compound  symmetry  case  functional  calculated Eg [eV]  experimental value
GaInSTe  R3m  2D sheet, 1 layer  HISS  2.72  -
zinc cyanamide  I-42d  (110) surface plane, 12.4 Å film  EV93  3.49  bulk ZnCN2 (I-42d): band gap 4.32 eV (indirect gap)
ordered Sn0.875Si0.125  P-4m2  -  HSE06 hybrid DFT  0.00  -
CuC4NH3I  P-1  -  rev-vdW-DF2  0.77  band gap 2.28 eV (powder, diffuse reflectance)
Au2PdMg4  R-3m  (0001) surface plane, 7.3 Å film  DFT (PBEsol)  0.00  -
AuBa2Se  Cmcm  -  HSE06 hybrid DFT  0.00  -
Rh3Ga  Pm-3m  (111) surface, 6.6 Å film  HSE06 hybrid DFT  0.00  -
Ge6SiC  R3m  (11-20) surface plane, 5.7 Å film  HISS  0.00  -